| crystal | space group | case | method | volume [Å3/atom] | measured |
|---|---|---|---|---|---|
| B₃AlN₄ | Cm | - | DFT-HSE06 | 7.3 | - |
| SrSn₂Sb₂ | C2/m | - | optB88-vdW | 34.7 | - |
| BaPd₂Sn₂ | C2/m | - | HSEsol | 24.4 | - |
| HfNbVN₃ | P312 | - | DFT-PBEsol | 10.4 | - |
| CdBe₃Se₃Te | R3m | - | DFT-PBEsol | 20.8 | - |
| Sn3PbSe2Te2 | Fmm2 | - | WC | 30.1 | - |
| Sn₃Pb₂Si₃ | P3m1 | ε_biax = -0.5% in the (101̄0) plane | PBEsol+D3(BJ) | 29.4 | - |
| Ba2Ca4HfO8 | I4/mmm | - | DFT-HSE06 | 17.0 | - |
| Fe₂Pd₄CuPt | Cmmm | - | DFT-HSE06 | 14.2 | - |
| TiGeO₄ | I4̄m2 | ε_biax = -2% in the (001) plane | DFT-HSE06 | 10.7 | - |
| magnesium niobate | C2/m | - | SevenNet-0 (machine-learned potential) | 13.0 | MgNb2O6 (Pbcn): volume = 11.31 Å³/atom (diffraction) |
| LaTaN2O | Ima2 | - | DFT-r2SCAN | 13.3 | - |
| chalcopyrite zinc germanium nitride | - | ε_biax = +1% in the (001) plane | DFT (LDA) | 11.2 | unstrained ZnGeN2 (Pna21): volume = 11.40 Å³/atom (diffraction) |
| Li₂SnGeSe₃S | Cm | - | BEEF-vdW | 24.9 | - |
| BaLaNi₂As₂ | P3̄m1 | - | HISS | 22.0 | - |
| GaAl₆Sb₄As₃ | R3m | - | SevenNet-0 (machine-learned potential) | 27.1 | - |
| Heusler TiFe₂Sn | - | - | DFT-PBEsol | 13.2 | volume = 14.01 Å³/atom (diffraction) |
| 6H-zinc sulfide | - | at 1.5 GPa | DFT-r2SCAN | 19.2 | ZnS (16-layer polytype, P63mc) at ambient pressure: volume = 19.78 Å³/atom (diffraction) |
| Ti₂In | Cmcm | ε_biax = -0.75% in the (001) plane | r2SCAN+SOC | 18.2 | - |
| Ni₄SnSiO₈ | F4̄3m | - | DFT-PBEsol | 10.1 | - |
| InPbI₂Br | Cm | - | DFT-r2SCAN | 41.8 | - |
| Ca₂MgAl₃ | R3̄m | - | DFT-r2SCAN | 22.7 | - |
| YVSe₄ | I4₁/amd | - | DFT-r2SCAN | 27.8 | - |
| Ba₂ZnH₆ | P3̄m1 | - | TM | 13.0 | - |